Computed values

K4TlInCl6 (C2/m, monoclinic), +0.5% (010) biaxial strain
functional: HSE06
atomic volume: 32.9 Å^3/atom

Ag2SnSbS4 (P2/m, monoclinic)
functional: PBEsol
atomic volume: 19.9 Å^3/atom

Cd3MnS3Se (P4/mmm, tetragonal)
functional: r2SCAN
remark: not the ground state
atomic volume: 20.5 Å^3/atom

CsLaSi2O6 (P4/mmm, tetragonal)
functional: PBEsol
atomic volume: 10.7 Å^3/atom

TaMnIr2 (P4/mmm), spins parallel
functional: OFR2
atomic volume: 14.3 Å^3/atom

Fe2NiZnN (P4/mmm, tetragonal)
functional: PBEsol
atomic volume: 10.4 Å^3/atom

LiYBr4 (P2/m, monoclinic), -1% uniaxial strain parallel to [010]
functional: PET-OMAD-S+D3(BJ) (machine-learned potential)
atomic volume: 26.7 Å^3/atom

SrPdCuAsSb (P4/nmm, tetragonal)
functional: optB88-vdW
atomic volume: 21.5 Å^3/atom

ScCoTiSi2 (C2/m), +1% biaxial strain in the (100) plane
functional: PET-OMat-S (machine-learned potential)
atomic volume: 15.2 Å^3/atom

Co6Ag (C2/m, monoclinic)
functional: MACE-MPA-0 (machine-learned potential)
atomic volume: 12.0 Å^3/atom

C16H12S2 (P2_1, monoclinic)
functional: rVV10
atomic volume: 10.2 Å^3/atom
measured: volume = 10.77 Å³/atom (300 K, diffraction)

Hf2CAs (P63/mmc)
functional: HSE06
atomic volume: 15.8 Å^3/atom

Ag2SiTe3 (Imm2, orthorhombic)
functional: MACE-MPA-0 (machine-learned potential)
atomic volume: 31.7 Å^3/atom

Nb5CuAl4 (P4/mmm, tetragonal)
functional: SevenNet-l3i5 (machine-learned potential)
atomic volume: 16.5 Å^3/atom

BAl4P4As (R3m, rhombohedral)
functional: HSE06
atomic volume: 19.2 Å^3/atom

Sr2CaPBi (P4/mmm, tetragonal)
functional: M06-SX
atomic volume: 36.1 Å^3/atom